VF4 in No. 15
functional: r2SCAN+U+rVV10
bulk modulus: 20 GPa

Ti(SO4)(SeO3) in P-3
functional: r2SCAN+rVV10
density: 3.46 g/cm³
energy above competing phases: 25 meV/atom
cohesive energy: 4.85 eV/atom

In2VO4(PO4) in No. 38
functional: G0W0 from r2SCAN
least direct gap by G0W0 from r2SCAN: 5.55 eV
excess of the least direct gap over the band gap by G0W0 from r2SCAN: 0.13 eV

HfZr3SnB2N2 in No. 186
functional: DFT (PBEsol)
density: 8.61 g/cm³
energy above competing phases: 29 meV/atom
states at Fermi level: 0.22 per eV per atom

BaSrPd in No. 62
functional: r2SCAN meta-GGA
density: 4.96 g/cm³
cohesive energy: 3.05 eV/atom
states at Fermi level: 0.444 per eV per atom

Ba8Hf3Ta4O24 (100) surface in No. 139
functional: r2SCAN meta-GGA
surface energy: 1.28 J/m²

Mg2P2Se6 in No. 148
functional: HSEsol
volume: 24.2 Å³ per atom
observed: volume 23.91 Å³/atom (diffraction)

Hf6MnRu5 in No. 71
functional: r2SCAN meta-GGA
bulk modulus: 202 GPa

K3HgInS4 in No. 19
functional: r2SCAN meta-GGA
bulk modulus: 20 GPa

NbNi6Al in No. 221
functional: r2SCAN meta-GGA
density: 8.53 g/cm³
energy above competing phases: 10 meV/atom
cohesive energy: 5.10 eV/atom
states at Fermi level: 0.15 per eV per atom

PdSe in No. 135
functional: HSE06 hybrid DFT
calculated least direct gap: 1.03 eV
calculated band gap with spin-orbit coupling: 0.94 eV
density: 7.73 g/cm³
observed: PdSe (B34, P42/m): band gap 0.2 eV (polycrystal, thermal gap, n-type); PdSe (P42/m): density 7.8 g/cm³

ScIr5As in No. 123
functional: r2SCAN meta-GGA
bulk modulus: 255 GPa